Calculated properties

When α′-gallium(III) sulfide [Cc, no. 9] is calculated with vdW-DF3-opt2 (remark: without LO-TO splitting), the highest phonon wavenumber at q = 0 (without LO–TO splitting) is 383 cm^-1. Measurements on Ga2S3 (Cc) find a highest zone-centre phonon of 411 cm⁻¹ (powder, infrared spectroscopy).

We ran rVV10 on Cr2GeC MAX phase [P63/mmc] and found that its elastic tensor component C33 is 315 GPa, its elastic tensor component C44 is 91.9 GPa and its elastic tensor component C66 is 71.8 GPa.